MnAl2O4 spinel: calculated and measured properties

C12: calculated: rev-vdW-DF2 148 GPa; B3LYP 154 GPa; PBEsol 153 GPa; rVV10 144 GPa; optB88-vdW 149 GPa; revTPSS 154 GPa; vdW-DF-cx 152 GPa; BLYP 135 GPa; r2SCAN 162 GPa; PBE 143 GPa; LDA 166 GPa; PBE0 164 GPa; HSE06 164 GPa; r²SCAN+D4 165 GPa | experiment: 164.8 GPa (single crystal, Brillouin scattering)